Computed values

When EuSb2O4I (#123) is calculated with LDA+U, the cell volume per atom is 17 Å³/atom. We ran DFT (PBEsol) on PtAu<sub>2</sub>Zn (P4/mmm, no. 123) and found that its cell volume per atom is 16 Å³/atom. We ran vdW-DF-cx on CaF2 (Fm-3m) and found that its cell volume per atom is 13 Å³/atom. Measurements on CaF2 (Fm-3m) find a volume of 13.59 Å³/atom (diffraction). We ran HSE06 hybrid DFT on Sn<sub>2</sub>Ge<sub>5</sub>C (Cmm2, no. 35) (biaxial ε<sub>∥</sub> = +0.8%, (100) plane) and found that its cell volume per atom is 23 Å³/atom. When ZrAl3-type Pd3In (I4/mmm) is calculated with HSE06 hybrid DFT, the cell volume per atom is 16 Å³/atom. When ordered Cd<sub>0.25</sub>Zn<sub>0.75</sub>Te (Pmm2, no. 25) is calculated with HSE06 hybrid DFT, the cell volume per atom is 30 Å³/atom. When CuO (P42/mmc) is calculated with LDA+U, the cell volume per atom is 10 Å³/atom. In experiments on CuO (C2/c), the volume is 10.11 Å³/atom (diffraction). When SSeTe2Zn4 (R3m, no. 160) is calculated with MACE-MPA-0 (machine-learned potential), the cell volume per atom is 26 Å³/atom.